Calculated properties

At the DFT-PBEsol level, rhombohedral TlYTe2 (R-3m, #166) shows a calculated VBM–CBM gap of 0.29 eV.

According to r2SCAN+D3(BJ), orthorhombic AgRbH2I4 (I222, #23) has a calculated VBM–CBM gap of 3.47 eV.

At the LAK level, Sc2GaN3 (P-3m1) (-1% biaxial strain in the (0001) plane) shows a calculated minimum direct energy gap of 2.499 eV.

According to r2SCAN+D3(BJ), anticotunnite Li2S ((100) in-plane biaxial strain of -1.5%) has a V/N of 13.5 Å3/atom. When unstrained Li2S (Fm-3m) is measured, the volume is 15.62 Å³/atom (diffraction).

At the DFT-PBEsol level, cubic HgMg2Ge (Fm-3m, #225) shows a V/N of 19.7 Å3/atom.

At the DFT-HSE06 level, ZrMoSe3Te (P3m1) (at 2 GPa) shows a calculated VBM–CBM gap of 0.00 eV.

According to HISS, Nb2Ru (P-3m1) has a V/N of 16.1 Å3/atom.

According to DFT-PBEsol, trigonal Au2LaSrSb2 (P-3m1, #164) has a formation energy from the elements of -0.92 eV atom⁻¹.

At the r2SCAN+D4 level, triclinic AuAgSrBaO4 (P-1, #2) (remark: doubtful) shows an average ε∞ of 7.226 and a n_avg (long-wavelength limit, mean over directions) of 2.688.

According to DFT-PBEsol, tetragonal Cs2GeF2Cl4 (I4/mmm, #139) (remark: doubtful) has a hole effective mass (harmonic mean over directions) of 1.522 m₀.

At the DFT-PBEsol level, MgCuP (P63mc) shows a formation energy from the elements of -0.42 eV atom⁻¹.

According to DFT-HSE06, trigonal Cd3Mg3Se2Te4 (P3m1, #156) ((0001) in-plane biaxial strain of +1%, no out-of-plane cell relaxation) has a calculated minimum direct energy gap of 1.736 eV.

According to DD-RSH-CAM, trigonal Al3Ga2InAs6 (P3m1, #156) (fixed InGa2Al3P6 cell) has a calculated minimum direct energy gap of 1.701 eV.

According to rigid-ion Morse (force field), rocksalt ZnO (Fm-3m, #225) (uniaxial strain ∥ [001]: -1.5%) has a V/N of 9.0 Å3/atom. Experimentally, unstrained ZnO (P63mc) has a volume of 11.90 Å³/atom (293 K, diffraction).

At the DFT-PBEsol level, HgAl2SeTe3 (P1) (remark: doubtful) shows an average ε∞ of 9.257 and a n_avg (long-wavelength limit, mean over directions) of 3.043.

According to HSE06+D3(BJ), orthorhombic CN6O (Pnma, #62) (under 8 GPa) has a calculated VBM–CBM gap of 4.61 eV.

At the DFT-r2SCAN level, hexagonal PdLaGe (P63/mmc, #194) shows a volumetric mass density of 7.601 g/cm³, an avg. NN distance rNN of 2.766 Å, an a of 4.340 Å, a c-axis lattice parameter of 8.517 Å and a ⟨dNN⟩ (Pd site, 3-fold coordination) of 2.506 Å.

At the DFT-r2SCAN level, hexagonal Ta4Sr2PbBa5O18 (P-6, #174) (remark: doubtful: the cell and its end members may not have kept one structure) shows a Ba3SrTa2O9–Pb3SrTa2O9 mixing energy (P63/m endmembers as reference) of 8.934 meV per atom.

At the DFT-PBEsol level, hexagonal W4C2SiGe (P-6m2, #187) shows a V/N of 12.9 Å3/atom.

According to MS-PBEl, cubic Cu2Na (Fd-3m, #227) has a V/N of 15.4 Å3/atom.

At the DFT-HSE06 level, orthorhombic CuY2Ge (Amm2, #38) shows a DOS near EF (about ±0.2 eV) of 0.504 states/eV per atom, an average Fermi velocity of 3.201 10⁵ m/s, a Voigt–Reuss–Hill shear modulus of 50.97 GPa, an E_Hill of 124.6 GPa, a Poisson's ratio from the Hill-averaged bulk and shear moduli of 0.222 and a longitudinal wave velocity of the polycrystalline aggregate of 4.997 km/s.

At the SCAN+rVV10 level, orthorhombic TiZrC (Pmmn, #59) (remark: doubtful: it includes the strain energy of another functional's geometry) shows a formation energy from the elements of -0.73 eV atom⁻¹.

At the MS-B86bl level, tetragonal RhMnBaP2 (I-4m2, #119) shows a DOS near EF (about ±0.2 eV) of 0.541 states/eV per atom.

According to DFT-PBEsol, rhombohedral Al3CoTi2 (R-3m, #166) has a DOS near EF (about ±0.2 eV) of 1.044 states/eV per atom.